First-principles data

PET-OMAD-S (machine-learned potential) predicts that the (110) surface of Sc3Ga2N5 (I4/mmm) (6.6 Å film) has a surface energy of 1.09 J/m².

DFT-LDA predicts that a neutral sulfur vacancy (next to 1 Mg and 3 Sc) in ordered Sc2Mg0.5Zn0.5S4 (F-43m) (28-atom cell, chemical potentials of the pure elements) (remark: doubtful: it includes the strain energy of another functional's geometry) has a formation energy of 4.27 eV.

PBE+D3(BJ) predicts that sulfur-site arsenic (next to 3 Mo) in NbMoS2Se2 (P3m1) (-0.8% biaxial strain in the (0001) plane, 1/8 doping) (remark: doubtful) has a density of states within about 0.4 eV of the Fermi level of 0.511 states/eV per atom.

PBE+D3(BJ) predicts that a 2D sheet of LiBiCl4 (C2/m) (2-layer) has an electron affinity of 4.57 eV.

PBE+D4 predicts that the (1 0 0) surface of CsCNO (Pnma) (t_film = 11.7 Å) has an electron affinity of 1.32 eV.

DFT (PBEsol) predicts that RuAl2Co (Fm-3m) has a volume of 12.3 Å³ per atom.

PBE+D3(BJ) predicts that a 2D sheet of gamma-indium(II) selenide (R3m) (3-layer) has an ionization potential of 5.47 eV.

DFT (PBEsol) gives a neutral antimony vacancy (site 2 of 2) in antimony tritelluride (Sb2Te3) (Immm) (supercell of 30 atoms) a mean outward shift of the defect site's first shell of neighbours of 0.039 Å and a largest shift of a host atom of 0.103 Å.

PBE0 gives Sb substituting for Mo in MoSSe (P-3m1) (under -3% of biaxial strain in the (0001) plane (on the ordered crystal's own axes), 1 in 8) (remark: doubtful: the k-mesh, or the interpolation on it, may be too coarse) a calculated widest gap near the Fermi level of 0.914 eV, a calculated gap between filled and empty levels of 0.914 eV, a net spin moment of the cell of 1 μB and a largest spin moment on one atom of 0.176 μB. Experimentally, MoSSe (Janus 1H monolayer, P3m1) has an optical gap of 1.75 eV (monolayer, 77 K, photoluminescence).

DFT (PBEsol) gives zirconium-site hafnium in C15 ZrV2 (Fd-3m) (1/8 substitution) a substitution energy of -0.06 eV.

rev-vdW-DF2 gives a 2D sheet of 2H-WSSe (P63mc) (1-layer-thick film) (remark: doubtful) an ionization potential of 5.17 eV.

DFT (PBE) predicts that silicon-site zinc (next to 2 Hf, 6 Si and 4 Ti) in ordered Hf0.25Ti0.75Si2 (C2) (1/24 substitution) has a density of states within about 0.4 eV of the Fermi level of 0.257 states/eV per atom.

DFT-LDA gives germanium(IV) selenide (GeSe2) (Fdd2) a volume of 27.2 Å³ per atom.

DFT (PBE) gives oxygen-site nitrogen (4-fold site) in baddeleyite (zirconium oxide) (1/16 substitution) (remark: doubtful) a largest spin moment on one atom of 0.430 μB.

r2SCAN+rVV10 gives niobium-site titanium (next to 6 P) in ordered Ta0.5Nb0.5As0.5P0.5 (Pmm2) (25% Ti doping) (remark: doubtful) a density of states within about 0.4 eV of the Fermi level of 0.281 states/eV per atom.

HSE03 gives a neutral Sn vacancy (site 2 of 2) in SnC (P63mc) (32-atom cell) (remark: doubtful: the moment doesn't fit the electron count, so bands are partly filled on this k-mesh) a calculated widest gap near the Fermi level of 0.309 eV, a calculated gap between filled and empty levels of 0.000 eV, a net spin moment of the cell of 1.498 μB and a largest spin moment on one atom of 0.386 μB.

DFT (PBEsol) gives the (0 1 0) surface of Ga2AlPAs2 (Imm2) (t_film = 4.0 Å) an electron affinity of 3.61 eV.

LDA (VWN) predicts that the (1 1 0) surface of AuInSn (C2/m) (t_film = 10.7 Å) (remark: doubtful: it includes the strain energy of another functional's geometry) has a surface energy of 0.76 J/m².

SevenNet-0 (machine-learned potential) predicts that the (11-20) surface of NiCu3 (R-3m) (t_film = 6.2 Å) has a surface energy of 1.62 J/m².

PET-MAD-S 1.6 (machine-learned potential) predicts that calcium-site scandium in C14 CaMg2 (1/12 substitution) has a substitution energy of 0.60 eV.

rSCAN gives the (101) surface of BaIr2P2 (I4/mmm) (11.3 Å film) a work function of 4.15 eV.

r2SCAN+rVV10 gives ordered AlP0.5Sb0.5 (Cm) a calculated band gap of 0.74 eV.

DFT (PBE) predicts that the (11-20) surface of CoNiSi4 (R-3m) (t_film = 3.8 Å) has a density of states within about 0.2 eV of the Fermi level of 0.501 states/eV per atom.

DFT (PBE) predicts that ordered Al0.7In0.1Ga0.2As0.4Sb0.6 (Pm) has a hole mass (harmonic mean over directions) of 0.134 m_e.